Computed values

- MoSSe (Pmma), two-dimensional crystal, 2 layers thick: HSE06+D3 calculated band gap 1.83 eV [measured: MoSSe (Janus 1H monolayer, P3m1): optical gap 1.75 eV (monolayer, 77 K, photoluminescence)]
- BaIr<sub>2</sub> (P4<sub>3</sub>32): r²SCAN lattice constant a 6.745 Å, density 11.29 g/cm³, mean distance to the nearest neighbour 2.687 Å, shortest distance between two atoms 2.412 Å
- sodium monophosphide, (001) thin film, thickness ~10 Å, K replacing the outermost Na atoms: HSEsol electron affinity 0.82 eV
- CsCrTe2 (R-3m): r²SCAN formation energy -0.79 eV per atom
- Pt<sub>5</sub>SnSb (P4/mmm), neutral Sb vacancy, 28-atom host supercell: HISS density of states within about 0.4 eV of the Fermi level 0.248 states/eV per atom
- BaZn6Si2 (P4/mmm), Cd substituting for Zn (12-fold site), 1 in 24: r²SCAN substitution energy 0.11 eV
- In3Ga3As2Sb4 (P3m1), neutral As-on-In antisite (site 3 of 3), 36-atom cell, from the pure elements: LDA (remark: doubtful: it includes the strain energy of another functional's geometry) formation energy 1.56 eV
- LaPtAs (P6<sub>3</sub>/mmc), Zn substitutional on As, 1 out of 12: r²SCAN density of states within about 0.4 eV of the Fermi level 0.310 states/eV per atom
- Nb<sub>2</sub>Te<sub>3</sub>(010) surface (P2<sub>1</sub>/m), 5.4-Å-thick slab: optPBE-vdW electron affinity 4.70 eV
- Ac (Fm-3m): MACE-MPA-0 (machine-learned potential) longitudinal speed of sound in a polycrystal 2.667 km/s, transverse speed of sound in a polycrystal 1.555 km/s, elastic Debye temperature 144.2 K
- Nb<sub>3</sub>Au<sub>2</sub>(110) surface (I4/mmm), 4.8-Å-thick slab: HISS density of states within about 0.2 eV of the Fermi level 0.606 states/eV per atom
- LaCoPoO6 (P312), (11-20) surface, 5.2 Å film: GGA-PBEsol ionization potential 5.82 eV